With LDA, we obtain for perovskite NaOsO3 a μ_spin(Os) of 0.00 μ_B. In experiments on it, the ordered moment is 1 μB (perovskite, for Os).
Calculations on Hf2Au (I4/mmm, no. 139) with vdW-DF2 yield a ΔEf of -0.42 eV per atom.
Calculations on GaN with LDA (remark: the highest of several in any direction) yield a LO phonon frequency at Γ of 736 cm⁻¹. In the lab, GaN (P63mc) shows a zone-centre LO phonon of 91.2 meV, or 736 cm⁻¹ (wurtzite, 300 K).
With BEEF-vdW, we obtain for UO2 (Fm-3m, no. 225) a bulk modulus of 179 GPa. Experiment gives it a bulk modulus of 213 GPa (ceramic, 298 K, extrapolated to zero porosity).
With BLYP, we obtain for Bi6Cu3S10I (Pnma, no. 62) (remark: it relaxed far from the starting structure) a length of lattice vector a of 18.651 Å, a b-axis lattice constant of 4.157 Å and a lattice constant c of 28.449 Å. Experiment gives it a = 17.476, b = 4.008, c = 27.391 Å (296 K, diffraction, on the paper's own axes).
With HSE06, we obtain for B20 PtAl a length of lattice vector a of 4.870 Å. In experiments on it, a = 4.864 Å (cubic chiral B20 (FeSi type), 300 K, powder XRD).
Calculations on CoBr2 (P-3m1) with r²SCAN+U+rVV10 yield a ΔEf of -0.68 eV per atom. As measured, CoBr2 (P-3m1) has a formation enthalpy of -55 kcal/mol (CdI2 type).
Calculations on GdSi (Pnma) with vdW-DF2 (remark: in its own antiferromagnetic order) yield a magnetization M of 0.00 μB per atom. Experimentally, it has a saturation moment per atom of 3.65 μB (single crystal, in a saturating field, 4.2 K, pulsed-field magnetization up to 40 T).